Calculated properties

r2SCAN gives AlF3 (space group Fd-3m) a density ρ of 2.50 g/cc, a ΔE vs. competing phases of 20 meV/atom and an E_coh of 5.41 eV atom⁻¹. Experimentally, AlF3 (R-3c) has a density of 3.07 g/cm³ (288 to 298 K) and a cohesive energy of 2067.5 kJ/mol (298 K, standard enthalpy of atomisation).

r2SCAN predicts that the (1̄11) surface plane of Cu₅InSi₂Se₈ (space group P1) (remark: may be polar) has a surface energy σ of 0.40 J/m^2.

the study of doping limits (r²SCAN+rVV10, against HSE06's band edges) gives CaSnN₂ (space group Pna2₁) a p-type Fermi-level pinning energy above the valence-band maximum of 1.19 eV and an n-type doping limit below the conduction band minimum of -0.59 eV.

HSE06 predicts that SiS₂ (space group Ibam) has a heat of formation of -0.76 eV atom⁻¹.

r2SCAN predicts that BaSrTi₂O₆ (space group Fm3̄m) has a heat of formation of -3.42 eV atom⁻¹.

r²SCAN+rVV10 predicts that B1 YN has a calculated minimum direct band gap of 0.94 eV. Experiment gives it a smallest direct gap of 1.45 eV (powder, optical absorption edge).

r2SCAN predicts that W₈CdZn (space group C2/m) has a density ρ of 16.87 g/cc, a ΔE vs. competing phases of 59 meV/atom, an E_coh of 6.57 eV atom⁻¹ and a total density of states (TDOS) at EF of 0.34 per eV per atom.

HSEsol predicts that AgIn₁₇Sb₆S₃₆ (space group Pm) has an atomic volume of 22.9 A^3/atom.

r2SCAN gives the (111) surface plane of CuZn₂NiS₄ (space group I4̄2m) a surface energy σ of 0.67 J/m^2.

PBEsol predicts that the (100) surface plane of V₁₁Se₁₆ (space group P1̄) has an E_vac − EF of 4.81 eV.

HSE06 gives IrZnGa₂ (space group P4₂/mnm) a heat of formation of -0.53 eV atom⁻¹.

r²SCAN+rVV10 predicts that SnSe (space group Pnma) has an atomic volume of 28.0 A^3/atom. When SnSe (Fm-3m) is measured, the volume is 27.27 Å³/atom (diffraction).